First-principles data

Crystal	Space group	Case	Functional	Remark	Highest phonon wavenumber at q = 0 (without LO–TO splitting) [cm^-1]	experiment
Ta₃S₂	I4/mmm	at the lattice parameters of V₃S₂	rVV10	doubtful: a control may not isolate what it is meant to, or may not be quite as described; without LO-TO splitting	393	-
LiKO	Cmce	-	r2SCAN meta-GGA	without LO-TO splitting	677	-
Al₂Ga₂B₃P₇	Imm2	-	SevenNet-0 (machine-learned potential)	without LO-TO splitting	575	-
TiMo2	Cmmm	-	r2SCAN meta-GGA	without LO-TO splitting	278	-
In₄PAs₂Sb	I4̄2m	-	PET-OMat-S (machine-learned potential)	without LO-TO splitting	289	-
WTi₂	I4/mmm	(001)-plane biaxial strain: +3%	vdW-DF2	without LO-TO splitting	268	-
SrB₂O₄	Cccm	-	B3LYP	without LO-TO splitting	1239	-
In₂Sr₃As₄	C2/m	-	PET-OMAD-S (machine-learned potential)	without LO-TO splitting	293	-
BiTeI	C2/m	-	HSE06+D3(BJ)	without LO-TO splitting	158	BiTeI (trigonal layered ambient-pressure phase, P3m1): highest zone-centre phonon = 150 cm⁻¹ (single crystal, polarised Raman spectroscopy)
AlSeI	C2/m	-	rVV10	without LO-TO splitting	405	-
Zr2AgAl	P4/mmm	+0.5% uniaxial strain along [110]	DFT (PBEsol)	without LO-TO splitting	301	-
Ga2TaNbO8	P2	-	SevenNet-0+D3(BJ) (machine-learned potential)	without LO-TO splitting	787	-
La₃O₄I	P4/mmm	at the lattice parameters of La₃O₄At	r2SCAN meta-GGA	without LO-TO splitting	508	-
K2CsNbO4	I-4	-	MACE-MPA-0 (machine-learned potential)	without LO-TO splitting	748	-
NbTi₂Ge₂Si₄	C222	-	DFT (PBEsol)	without LO-TO splitting	399	-
Cu₂LuMg	Fm3̄m	-	DFT (PBEsol)	without LO-TO splitting	245	-
InRh₂Zn	Fm3̄m	at the lattice parameters of FeRh₂In	HSE06 hybrid DFT	without LO-TO splitting	204	-
Bi₂MgSrK₂	P4̄m2	-	MACE-MPA-0 (machine-learned potential)	without LO-TO splitting	168	-
In₂GaAsBi₂	I4̄m2	at the lattice parameters of In₂GaAsSb₂	DFT (PBEsol)	without LO-TO splitting	213	-
Ge₂SSe₃	P3̄m1	-	r²SCAN+rVV10	without LO-TO splitting	334	-
Ga₂In₂P₃As	R3m	-	r2SCAN meta-GGA	without LO-TO splitting	366	-
HgCd₃Te₄	R3m	at 2 GPa	HSE06 hybrid DFT	without LO-TO splitting	165	-
Ag₃ZnPt₄La₂	C222	(100)-plane biaxial strain: -1%	r2SCAN meta-GGA	without LO-TO splitting	190	-
Al₂GeO₅	Cmcm	-	DFT (PBEsol)	without LO-TO splitting	890	-
Mg2ZrTiO6	C2/m	-	DFT (PBEsol)	without LO-TO splitting	786	-
CdZn₃Ba₂O₆	C2	-	r2SCAN meta-GGA	without LO-TO splitting	591	-
PdAu₂Cr	P4/mmm	-	DFT (PBEsol)	without LO-TO splitting	209	-
HfHgCl₆	R3̄	+4.5% strain along the [0001] axis, no transverse cell relaxation	r²SCAN+D3(BJ)-ATM	without LO-TO splitting	334	-
ZnCdMgS₃	R3m	[112̄0] axis strained uniaxially by -1%	r2SCAN meta-GGA	without LO-TO splitting	367	-
AgPdSn	R-3m	-	DFT (PBEsol)	without LO-TO splitting	214	-
CrB-type NiB	-	-	r2SCAN meta-GGA	without LO-TO splitting	795	-
Zn₄MgTe₂Se₃	Cm	-	r2SCAN meta-GGA	without LO-TO splitting	298	-